First-principles data

## TiNbWAl (space group P4mm)
PBEsol results
remark: without LO-TO splitting
maximum zone-center phonon frequency (no LO-TO splitting): 310 1/cm

## Cu2Ga2Se3S (space group C2)
r2SCAN results
remark: without LO-TO splitting
maximum zone-center phonon frequency (no LO-TO splitting): 327 1/cm

## Cs2SI4 (space group I4/mmm)
PET-MAD-S 1.6 (machine-learned potential) results
remark: without LO-TO splitting
maximum zone-center phonon frequency (no LO-TO splitting): 173 1/cm

## NiAs-type TiS, (10-10) plane strained biaxially by -1.6%
r2SCAN results
remark: without LO-TO splitting
maximum zone-center phonon frequency (no LO-TO splitting): 363 1/cm

## LuWN3 (space group R3c)
r2SCAN results
remark: without LO-TO splitting
maximum zone-center phonon frequency (no LO-TO splitting): 970 1/cm

## NbS2IBr (space group P-1)
MACE-MPA-0+D3(BJ) (machine-learned potential) results
remark: without LO-TO splitting
maximum zone-center phonon frequency (no LO-TO splitting): 571 1/cm

## NbCuZn (space group P-6m2)
PET-MAD-S 1.6 (machine-learned potential) results
remark: without LO-TO splitting
maximum zone-center phonon frequency (no LO-TO splitting): 239 1/cm

## LiScIrAs (space group F-43m)
MACE-MPA-0 (machine-learned potential) results
remark: without LO-TO splitting
maximum zone-center phonon frequency (no LO-TO splitting): 332 1/cm

## Na2WOCl5 (space group I4mm)
r2SCAN results
remark: without LO-TO splitting
maximum zone-center phonon frequency (no LO-TO splitting): 979 1/cm

## rocksalt PbSe (space group Fm-3m), (110) plane strained biaxially by +2.4%
LDA results
remark: without LO-TO splitting
maximum zone-center phonon frequency (no LO-TO splitting): 58 1/cm
experiment: unstrained PbSe (NaCl type, Fm-3m): zone-centre TO phonon 44 cm⁻¹ (77 K)

## YGaH6 (space group R-3m)
r2SCAN results
remark: without LO-TO splitting
maximum zone-center phonon frequency (no LO-TO splitting): 1637 1/cm

## Ga3AlN2As2 (space group P3m1)
r2SCAN results
remark: without LO-TO splitting
maximum zone-center phonon frequency (no LO-TO splitting): 603 1/cm

## GeRu2O6 (space group P-31m)
HSE06 results
remark: doubtful; without LO-TO splitting
maximum zone-center phonon frequency (no LO-TO splitting): 637 1/cm

## Rb2KTlI4 (space group P2/m)
SevenNet-0+D3(BJ) (machine-learned potential) results
remark: without LO-TO splitting
maximum zone-center phonon frequency (no LO-TO splitting): 129 1/cm

## hexagonal HfB2, +2% uniaxial strain parallel to [1-100]
r2SCAN results
remark: without LO-TO splitting
maximum zone-center phonon frequency (no LO-TO splitting): 805 1/cm

## InS (space group Pnnm), (100) plane strained biaxially by -1%
PBEsol results
remark: without LO-TO splitting
maximum zone-center phonon frequency (no LO-TO splitting): 323 1/cm
experiment: unstrained InS (Pnnm): highest zone-centre phonon 317.6 cm⁻¹ (single crystal, 300 K, Raman scattering)

## InGaPBi (space group P2221)
PET-OMAD-S (machine-learned potential) results
remark: without LO-TO splitting
maximum zone-center phonon frequency (no LO-TO splitting): 293 1/cm

## Pb4CdSnS6 (space group P-3m1)
PET-MAD-S 1.6 (machine-learned potential) results
remark: without LO-TO splitting
maximum zone-center phonon frequency (no LO-TO splitting): 255 1/cm

## Ge2STe (space group R-3m)
PET-OMAD-S (machine-learned potential) results
remark: without LO-TO splitting
maximum zone-center phonon frequency (no LO-TO splitting): 234 1/cm

## BaCaCdO3 (space group Cmcm)
SevenNet-l3i5 (machine-learned potential) results
remark: without LO-TO splitting
maximum zone-center phonon frequency (no LO-TO splitting): 550 1/cm

## PtCu2Al (space group F-43m)
HSE12s results
remark: without LO-TO splitting
maximum zone-center phonon frequency (no LO-TO splitting): 276 1/cm

## BaNaAuF6 (space group C2)
HSE06 results
remark: without LO-TO splitting
maximum zone-center phonon frequency (no LO-TO splitting): 643 1/cm

## WRu3Al2 (space group P4/mmm), +2% biaxial strain in the (100) plane
optB88-vdW results
remark: without LO-TO splitting
maximum zone-center phonon frequency (no LO-TO splitting): 322 1/cm

## Li2YO6I (space group R-3), external pressure of 16 GPa
PBEsol results
remark: without LO-TO splitting
maximum zone-center phonon frequency (no LO-TO splitting): 808 1/cm

## Ga4P2AsSb (space group P3m1)
PET-OMat-S (machine-learned potential) results
remark: without LO-TO splitting
maximum zone-center phonon frequency (no LO-TO splitting): 342 1/cm

## Si2ClF5 (space group I4mm)
LDA results
remark: doubtful: it relaxed to a cell whose proportions differ from the given one's by over 8%; without LO-TO splitting
maximum zone-center phonon frequency (no LO-TO splitting): 870 1/cm

## LaScPt2Zn (space group I-4m2), +3% biaxial strain in (001), no Poisson relaxation
PBEsol results
remark: without LO-TO splitting
maximum zone-center phonon frequency (no LO-TO splitting): 226 1/cm

## ScPdZnSn (space group F-43m)
PBEsol results
remark: without LO-TO splitting
maximum zone-center phonon frequency (no LO-TO splitting): 206 1/cm

## MgGeO3 ilmenite, +1% uniaxial strain parallel to [0001]
PBEsol results
remark: without LO-TO splitting
maximum zone-center phonon frequency (no LO-TO splitting): 680 1/cm
experiment: unstrained MgGeO3 (R-3): highest zone-centre phonon 719 cm⁻¹ (powder, 293 K, Raman spectroscopy)

## TaFe2In (space group Fm-3m)
MACE-MPA-0 (machine-learned potential) results
remark: without LO-TO splitting
maximum zone-center phonon frequency (no LO-TO splitting): 215 1/cm

## MgRuGa (space group Pmmm), +2.4% biaxial strain in the (100) plane
r2SCAN results
remark: without LO-TO splitting
maximum zone-center phonon frequency (no LO-TO splitting): 298 1/cm

## BaAg2Ga2 (space group I4/mmm)
HSE06 results
remark: without LO-TO splitting
maximum zone-center phonon frequency (no LO-TO splitting): 171 1/cm